Computed values

Calculations on a 2D form of Mg2Br3F with PBE0@PBE yield a computed band-gap energy of 4.4 eV. With GW (G₀W₀@PBE), we obtain for AlTaO4 (aluminium tantalate) [P-4m2, no. 115] a computed band-gap energy of 4.7 eV. Calculations on the gallium aluminum antimonide Ga6AlSb7 [Imm2, no. 44] (pressure: 3 GPa) with LAK yield a computed band-gap energy of 0.8 eV. Calculations on wurtzite SiGe [P63mc] with GW (G₀W₀@PBE) yield a computed band-gap energy of 0.8 eV. Experiment gives Si0.5Ge0.5 (alloy, amorphous) an optical gap of 1.45 eV (film, hydrogenated a-Si,Ge:H, about 50 at.% Ge, glow discharge, Tauc plot). Calculations on the yttrium aluminum oxide YAl3O6 [R3, no. 146] with HSE06@PBE yield a computed band-gap energy of 6.9 eV. With rSCAN, we obtain for Ga6Al2P7As [P3m1] (+0.75% biaxial strain in the (0001) plane) a computed band-gap energy of 1.6 eV. With RPBE, we obtain for the gallium aluminum nitride Ga2AlN3 [P3m1, no. 156] (pressure: 12 GPa) a computed band-gap energy of 2.9 eV. Experimentally, Ga2AlN3 (alloy, P63mc) has a band gap of 4.09 eV (film, photoluminescence peak). With SCAN, we obtain for wurtzite mercuric telluride [P63mc, no. 186] ((11-20) plane strained biaxially by +1.5%, remaining dimensions unchanged) a computed band-gap energy of 0.0 eV. Measurements on unstrained HgTe (phase not stated) find a band gap of 0.0 eV (zero-gap material). With GGA-PBEsol, we obtain for Cd4As2S [P3m1, no. 156] ((0001) plane strained biaxially by -3%, remaining dimensions unchanged) a computed band-gap energy of 0.0 eV. With GGA-PBE, we obtain for ZrMo2ReS8 [P3m1] a computed band-gap energy of 0.0 eV. With HSE06@PBE, we obtain for the magnesium tin oxide MgSn5O6 [P4mm, no. 99] ((001)-plane biaxial strain: +1.6%) a computed band-gap energy of 1.2 eV. With GGA-PBE, we obtain for a 2D form of InBiSb4Se6Te3 (isotropic in-plane strain of +1.2%) a computed band-gap energy of 0.7 eV.